First-principles data

Formula  Space group  System  Theory  Remark  Result  measured
Ti$_{2}$Pt$_{2}$Ag$_{2}$O$_{9}$  P$\bar{3}$c1, #165  -  r2SCAN meta-GGA  -  B$_{0}$ 138 GPa  -
HgBeTe2  P-42c  interstitial H  the study of a defect in HSE06 (with r²SCAN+rVV10's lattice and size correction)  -  HSE06 donor ionization energy 0.79 eV; HSE06 defect acceptor level above the VBM 0.76 eV; HSE06 energy separation between the deepest defect level and the nearest band edge 0.76 eV; E$_{f}$(H_i⁺, E$_{F}$ = E$_{VBM}$) from HSE06 referenced to H$_{2}$(g) 1.27 eV  -
WLaN$_{3}$  R3c, #161  -  r2SCAN meta-GGA  -  B$_{0}$ 182 GPa  -
Th$_{8}$GdPb$_{7}$Cl$_{48}$  P$\bar{3}$, #147  -  r²SCAN+rVV10  -  calculated electronic band gap 0.00 eV  -
Li$_{12}$Ge$_{2}$S$_{5}$  R$\bar{3}$m, #166  -  HSE06 hybrid DFT  -  calculated electronic band gap 1.45 eV  -
Y5SiTe4  I4/m  (001) surface  r2SCAN meta-GGA  -  non-dissociative NH$_{3}$ adsorption energy with the r2SCAN functional -1.04 eV  -
Ni$_{5}$Co  P$\bar{6}$m2, #187  -  r2SCAN meta-GGA  -  V/N 10.6 Å3/atom  -
Bi$_{4}$Gd$_{2}$O$_{9}$  Ibam, #72  -  r2SCAN meta-GGA  -  G 26 GPa; elastic modulus 65 GPa  -
AlGa$_{2}$NaAs$_{2}$Te$_{2}$  P$\bar{4}$m2, #115  -  r²SCAN+rVV10  -  net magnetic moment μ 0.00 Bohr magnetons per atom  -
KC$_{4}$  Pmma, #51  (010)-oriented surface  r²SCAN+rVV10  -  work function Φ 2.73 eV  -
Mg4Zr5  P63mc  -  r2SCAN meta-GGA  -  average surface energy of the equilibrium crystal shape 1.25 J/m^2; flatness of the Wulff construction 1; elongation of the crystal's equilibrium form 1.02; degree of sphericity of the equilibrium crystal habit 0.94; formation energy of a 5-nanometer particle 0.261 eV/atom  -
BaLaSiO3N  Pnma  (101) surface  RPBE  -  ΔE_H (RPBE) -0.36 eV  -
SnCu$_{6}$O$_{8}$  Fm$\bar{3}$m, #225  -  r²SCAN+U  -  G 42 GPa; elastic modulus 114 GPa  -
TiNbO4  Pc  -  SCAN  -  V/N 10.3 Å3/atom  -
Ba$_{4}$As$_{2}$Se  I$\bar{4}$2d, #122  neutral V$_\text{Se}$ center, Se-rich chemical potentials  r²SCANh  -  defect formation energy 5.09 eV  -
Sc$_{6}$Ba$_{2}$Te$_{9}$  P$\bar{6}$2m, #189  -  r2SCAN meta-GGA  -  surface energy for the energetically favored orientation and termination 0.41 J/m^2  -
Y$_{2}$AgKF$_{8}$  P2$_{1}$/m, #11  -  r2SCAN meta-GGA  -  theoretical density 4.92 g/cc; energy above the convex hull of competing phases 14 meV/atom; cohesion energy 5.26 eV/atom  -
Ge$_{2}$Ir$_{4}$O$_{3}$  P$\bar{1}$, #2  -  r2SCAN meta-GGA  -  theoretical density 12.11 g/cc; energy above the convex hull of competing phases 326 meV/atom; cohesion energy 5.60 eV/atom; density of states at the Fermi level 0.36 per eV per atom  -
Al$_{8}$AgY$_{23}$O$_{48}$  Pm, #6  -  r2SCAN meta-GGA  -  B$_{0}$ 143 GPa  -
Ag2MnGaSe4  I-4  (110) surface, slab: large  RPBE  relaxed again to a volume 8% larger than its try's  ΔE_H (RPBE) -0.10 eV; adsorption energy of CO calculated with the RPBE functional -0.19 eV; RPBE adsorption energy difference ΔE_H − ΔE_CO 0.09 eV  -
As2S5  Fdd2  -  r²SCAN+rVV10  -  hole effective mass in the lightest direction 0.91 m_e; m$_{h}$* along the heaviest direction 6.35 m_e; depth of the highest opposite-spin valence state below the valence band maximum 0.00 eV; VB1–VB2 splitting at the VBM 0.16 eV  -
Co$_{2}$BaF$_{6}$  Fm$\bar{3}$m, #225  -  HSE06 hybrid DFT  -  maximum local magnetic moment 2.64 μ_B; saturation magnetization 0.00 T  -
Ti$_{16}$Lu$_{15}$PbO$_{56}$  R$\bar{3}$m, #166  -  r2SCAN meta-GGA  -  V/N 11.4 Å3/atom  -
Ba3H2Si2O6  R-3m  (01-15) surface, against: Si  band alignment (HSE06, as a correction to r²SCAN+rVV10)  -  electron barrier height Φ$_{e}$ from silicon calculated with the HSE06 hybrid functional 3.85 eV; VBO relative to Si (HSE06, positive for a VBM below that of Si) 0.94 eV; HSE06 carrier barrier min(ΔE$_{c}$, ΔE$_{v}$) from Si 0.94 eV  -
Hf$_{3}$Pr$_{7}$H$_{3}$Se$_{15}$  P6$_{3}$/m, #176  -  r2SCAN meta-GGA  4f moments left out  net magnetic moment μ 0.00 Bohr magnetons per atom  -
TaNaB$_{3}$  R$\bar{3}$m, #166  -  r²SCAN+rVV10  -  formation energy from the elements -0.45 eV/atom  -
BiCu$_{2}$Na$_{4}$Rb$_{6}$Sb$_{3}$  R$\bar{3}$m, #166  -  r²SCAN+rVV10  -  theoretical density 4.13 g/cc; energy above the convex hull of competing phases 24 meV/atom; cohesion energy 2.24 eV/atom  -
AlGa$_{3}$O$_{6}$  Pna2$_{1}$, #33  -  r²SCAN+rVV10  -  conduction-band density of states effective mass 0.30 m_e; hole density-of-states effective mass 9.23 m_e; minimum energy separation to the next conduction band for states near the CBM 2.05 eV; electron effective mass in the lightest direction 0.30 m_e; effective electron mass m$_{n}$* in the direction of largest mass 0.31 m_e; absolute CBM offset between spin channels 0.00 eV  -
Ra$_{2}$P  I4/mmm, #139  -  r²SCAN+D4  -  G 13 GPa; elastic modulus 33 GPa  -
Y$_{3}$Ba$_{2}$Te$_{6}$  C2/m, #12  -  r²SCAN+rVV10  -  B$_{0}$ 38 GPa  -
BeGeN2  P-4m2  -  HSE06 hybrid DFT  -  calculated electronic band gap 4.36 eV  BeGeN2 (Pmc21): band gap = 4.9 eV (powder, diffuse reflectance)
MoCoN$_{2}$  P6$_{3}$/mmc, #194  -  r2SCAN meta-GGA  the magnetic order is undecided  net magnetic moment μ 0.00 Bohr magnetons per atom  -